DFT results

formula  space group  case  functional  remark  result  experimental value
KAsSiO  R3m  -  DFT (r2SCAN)  -  crystallographic density Dx 2.044 g/cc; average nearest-neighbour interatomic distance 2.033 angstrom; unit-cell parameter a 4.748 angstrom; lattice constant c 19.74 angstrom; mean first-shell distance at the Si site 1.561 angstrom  -
Ga5P4As  I-4m2  -  GFN1-xTB (tight binding)  -  elastic stiffness c44 47.42 GPa; polycrystalline Poisson's ratio ν (Hill average) 0.263; estimated Vickers hardness (empirical correlation) 5.653 GPa; polycrystalline longitudinal sound velocity 5.403 km/s; speed of sound (shear waves, polycrystal) 3.062 km/s; Debye temperature from elastic constants 357.7 K  -
Sc7AlN8  C2/m  +1.5% uniaxial strain along [010], other dimensions held  DFT-PBEsol  -  average nearest-neighbour interatomic distance 2.193 angstrom; shortest N–neighbor distance in the first coordination shell 2.163 angstrom; longest N–neighbour distance in the first coordination sphere 2.285 angstrom  -
InAuPdPt  Pmm2  ε_biax = +0.5% in the (001) plane  DFT-PBE  -  unit-cell parameter a 3.048 angstrom; cell length b 3.847 angstrom; lattice constant c 5.906 angstrom; crystallographic density Dx 14.71 g/cc; average nearest-neighbour interatomic distance 2.855 angstrom; shortest Pd–neighbor distance in the first coordination shell 2.859 angstrom  -
WSnLi2O6  R3  -  revTPSS  doubtful: it includes the strain energy of another functional's geometry  formation energy -2.0 eV atom⁻¹  -
VTaN2  P3m1  -3% [0001] uniaxial strain, lateral dimensions fixed  DFT (r2SCAN)  doubtful  elastic strain energy 20.90 meV/atom  -
NaAgSe  P4/nmm  -  DFT-PBEsol  -  crystallographic density Dx 5.485 g/cc; average nearest-neighbour interatomic distance 2.827 angstrom; unit-cell parameter a 4.200 angstrom; lattice constant c 7.201 angstrom; mean bond length between the Ag site and its 4 nearest neighbours 2.755 angstrom  -
Ga3P2Sb  I-4m2  -  RPBE  -  elastic stiffness c33 97.15 GPa; elastic stiffness c44 46.87 GPa; polycrystalline Poisson's ratio ν (Hill average) 0.231; estimated Vickers hardness (empirical correlation) 5.890 GPa; polycrystalline longitudinal sound velocity 5.022 km/s; speed of sound (shear waves, polycrystal) 2.970 km/s  -
PbTeO3  P2_1/m  -  DFT (r2SCAN)  -  shortest Pb–neighbor distance in the first coordination shell 2.485 angstrom; longest Pb–neighbour distance in the first coordination sphere 2.726 angstrom  -
Pb2TiS6  P-3m1  ε_biax = +0.75% in the (0001) plane  PBE0  doubtful: the step to a band edge, which was taken from another method's bands, may not hold here  calculated electronic band gap 1.3 eV  -
HfTi2CrN4  Pmmm  (001) plane strained biaxially by +2%, remaining dimensions unchanged  DFT-PBEsol  -  magnetization M 0.2 Bohr magnetons per atom  -
NiFe3  Pm-3m  keeping the Fe3Pt lattice  DFT-PBEsol  -  density of states within about 0.2 eV of the Fermi energy 1.205 states/eV per atom; average vF 2.560 10⁵ m/s; spin polarization near EF -75.16 %; elastic stiffness c11 99.66 GPa; elastic stiffness c12 120.4 GPa; elastic stiffness c44 37.18 GPa  -
wurtzite AlN  P63mc  +1.6% uniaxial strain along [0001], other dimensions held  DFT-PBE  -  wavenumber of the lowest-lying optical phonon at the Brillouin zone centre (negative if imaginary) 232.2 1/cm  -
CoMo  R-3m  ε_biax = +1.5% in the (0001) plane  PET-OMat-S (machine-learned potential)  -  elastic strain energy 7.305 meV/atom; average of the two in-plane principal stresses (tension taken as positive) 5.693 GPa  -
alpha-FeBiO3  -  under an applied pressure of 6 GPa  PBEsol+U  -  largest on-site spin moment 4.167 μ_B  FeBiO3 (perovskite, R3c) at ambient pressure: ordered moment = 3.7 μB (for Fe, neutron diffraction)
wurtzite CdO  P6_3mc  -  DFT-PBE  -  V/N 17 Å3/atom  CdO (Fm-3m): volume = 12.95 Å³/atom (diffraction)